1. rhombohedral MgPbSeTe(112̄0) (R3m), 6.4 Å thick film: DFT (PBE) calculated band gap 0.8 eV
2. delafossite PdCoO₂(112̄0), 4.3 Å thick film: PBEsol+U density of states within about 0.2 eV of the Fermi level 0.457 states/eV per atom
3. TiNbGe2Si2 (F222), (110) surface, 4.2 Å film: PET-OMAD-S (machine-learned potential) surface energy 1.5 J/m2
4. tetragonal SrSnP (P4/nmm): DFT (PBEsol) volume 28 Å³/atom
5. Li5Sn2 (R-3m), (0001) surface, 6.6 Å film: DFT (PBEsol) density of states within about 0.2 eV of the Fermi level 0.432 states/eV per atom
6. rhombohedral Cs₆OBrCl₃ (R3̄c): DFT (PBEsol) (remark: doubtful) hole mass (harmonic mean over directions) 5.289 m_e
7. trigonal TiNbN₂(112̄0) (P3m1), 9.6 Å thick film: DFT (PBE) density of states within about 0.2 eV of the Fermi level 0.544 states/eV per atom
8. SiO2, (0001) film, about 9 Å thick, with S for the outermost O: PBE0@PBE calculated band gap 4.9 eV
9. rhombohedral ordered In₀.₇₅Ga₀.₂₅N (R3m), Inᵢ[0] center, vs. pure elements, 32 atoms/cell: r²SCAN+D3(BJ) formation energy 6.1 eV
10. hexagonal TaTiAl₆ (P6̄m2): DFT (PBE) density of states within about 0.4 eV of the Fermi level 0.558 states/eV per atom
11. monoclinic HfSeTe (Cm), 2D form, 1-layer: PBE+D3(BJ) work function 4.8 eV
12. SnGeTe2 (Cm), (010) surface, 12.9 Å film: HSE06@PBE calculated smallest direct gap 1.084 eV
13. rhombohedral Cd₂PI(112̄0) (R3m), 6.5 Å thick film: DFT-LDA (remark: doubtful: it includes the strain energy of another functional's geometry) surface energy 0.4 J/m2
14. orthorhombic PdNiGeSi(010) (Pmc2₁), 11.8 Å thick film: RPBE density of states within about 0.2 eV of the Fermi level 0.412 states/eV per atom
15. tetragonal Ti₂C (dititanium carbide) (I4₁/amd), P_C center, on 1 of 8 sublattice sites: DFT (PBEsol) substitution energy 0.7 eV
16. monoclinic ordered Ga₀.₇₅Al₀.₂₅P₀.₂₅As₀.₇₅ (Pm), Ga_P[0] center, vs. pure elements, 32 atoms/cell: PET-OMat-S+D3(BJ) (machine-learned potential) formation energy 2.5 eV
17. monoclinic ordered KTa₀.₅Nb₀.₅O₃ (Pm), V_O[0] center (site 2 of 5), supercell size: 30 atoms: DFT (PBEsol) mean outward shift of the defect site's first shell of neighbours 0.157 Å, largest shift of a host atom 0.227 Å
18. monoclinic ordered BeBr₀.₅Cl₁.₅ (Cm): rev-vdW-DF2 formation energy -1.5 eV/atom
19. Ti2S3Se (Cm): r2SCAN meta-GGA (remark: doubtful: it includes the strain energy of another functional's geometry) formation energy -1.3 eV/atom
20. In2Ga3N2As3 (Imm2), (100) surface, 7.8 Å film: DFT-LDA (remark: doubtful: the gap is so narrow that the bands may be crossed or inverted) calculated band gap 0.1 eV
21. rhombohedral Hg₂AsI(112̄0) (R3m), 4.4 Å thick film: DFT-LDA surface energy 0.2 J/m2
22. B1 hafnium(III) nitride, Ta_Hf center, on 1 of 16 sublattice sites: DFT-LDA lattice constant a 4.458 Å, mean distance from the doped site to its 6 nearest neighbours 2.234 Å, change in volume per atom -0.533 %
23. monoclinic ordered GaSe₀.₅S₀.₅ (C2/m): HSE06@PBE calculated band gap 2.0 eV
24. In2GaAlN4 (P3m1): DFT (PBE) volume 14 Å³/atom
25. trigonal Sr₃ZrTi₂O₉ (P3̄m1), V_Sr[0] center (site 2 of 2), vs. pure elements, 30 atoms/cell: MACE-MPA-0 (machine-learned potential) formation energy 7.9 eV
26. zinc-blende BP (F-43m), (110) surface, 8.0 Å film: DFT-LDA calculated band gap 0.5 eV [measured: bulk BP (F-43m): band gap 2.0 eV (300 K)]
27. monoclinic Co₅Ag₂ (C2/m): DFT (PBE) volume 13 Å³/atom
28. rhombohedral ordered Mg₀.₅Cd₀.₅Sn₀.₅Si₀.₅O₃ (R3), V_Mg[0] center, supercell size: 70 atoms: WC net spin moment of the cell 1.998 μB, largest spin moment on one atom 0.113 μB
29. orthorhombic Ta₂NbSi₆ (C222), Nb_Ta[0] center, supercell size: 36 atoms: r²SCAN+rVV10 density of states within about 0.4 eV of the Fermi level 0.297 states/eV per atom
30. Al2GaB3N6 (Cm): DFT (PBEsol) static dielectric constant 10
31. orthorhombic ordered W₀.₅Mo₀.₅(100) (Cmmm), 7.8 Å thick film: SevenNet-l3i5 (machine-learned potential) surface energy 4.2 J/m2
32. NaCuCl2 (P3m1): PET-OMAD-S+D3(BJ) (machine-learned potential) volume 22 Å³/atom